Computed values

Crystal	Symmetry	System	Method	Remark	Computed smallest direct gap [eV]	experimental value
GeP	-	sheet, +0.75% biaxial strain in its plane	HSE06 hybrid DFT	-	2.649	-
rutile SnO2	P42/mnm	+2% biaxial strain in the (001) plane	revPBE	-	0.897	unstrained SnO2 (P42/mnm): band gap = 3.6 eV (bulk)
SnGeO4	Cmmm	-	r2SCAN meta-GGA	-	1.649	-
Sc2SeTe2	-	sheet, +2.4% uniaxial strain in its plane, at right angles to a shortest lattice vector, other dimensions held	GLLB-SC	-	1.961	-
YAlN2	P3m1	-	MS2	-	2.648	-
Ca2HfZrS6	R3	pressure: 2 GPa	mBJ	-	2.291	-
SiO2	I4/mmm	-3% strain along [100], no Poisson relaxation	WC	-	6.793	unstrained SiO2 (P42/mnm): optical gap = 8.75 eV (single crystal, 290 K, optical absorption threshold)
In4N3Cl3	Cm	ε_biax = +1% in the (001) plane	HSE06@PBE	doubtful: the step to a band edge, which was taken from another method's bands, may not hold here	0.452	-
Sr2PbZrO6	Fm-3m	pressure: 2.5 GPa	HSE06@PBE	-	4.668	-
ScGaN2	Cm	-	HSE06 hybrid DFT	-	3.283	-
SrTiO3	P4mm	(001) in-plane biaxial strain of +1.6%, no out-of-plane cell relaxation	HSE06 hybrid DFT	-	3.719	unstrained SrTiO3 (cubic perovskite, Pm-3m): smallest direct gap = 3.75 eV
CdPTe3	C2/m	ε_biax = -3% in the (001) plane	PBE+D3(BJ)	-	0.370	-